DFT results

Q: What does N12 give for ZnSb2O6 (P-31m)?
A: The calculated E_gap is 1.86 eV.
Experiment gives ZnSb2O6 (P42/mnm) a band gap of 3.35 eV (powder, UV-vis diffuse reflectance).

Q: What does SevenNet-0 (machine-learned potential) give for Nb6AlGa (Pm-3)?
A: The volume is 17.6 Å3/atom.

Q: What does PBEsol give for SrAl2O4 (strontium aluminate) (P21/m, no. 11) (remark: doubtful)?
A: The electron effective mass is 0.43 m₀.

Task: estimate the PET-MAD-S 1.6 (machine-learned potential) result for As3Fe2Pt2SbZr4 (C2, no. 5) (-1.5% (100) biaxial strain).
Answer: elastic strain energy 6.231 meV per atom and avg. in-plane stress (+ = tension) -3.596 GPa

Q: What does PBEsol give for K2TaBr6 (Fm-3m)?
A: The volume is 30.7 Å3/atom.

Q: What does PET-MAD-S 1.6 (machine-learned potential) give for GeSi3TiZr (C2, no. 5) (uniaxial [001] strain of +3.6%, laterally clamped)?
A: The elastic strain energy is 16.44 meV per atom and the tension-positive uniaxial stress is 8.759 GPa.

Q: What does r²SCAN give for Cs3KRb2Te6 (Imm2, no. 44)?
A: The orientationally averaged effective hole mass (harmonic average) is 1.227 m₀.

Q: What does LDA+U give for CrF6 (chromium hexafluoride) (R-3, no. 148) (under 4 GPa)?
A: The volume is 9.9 Å3/atom.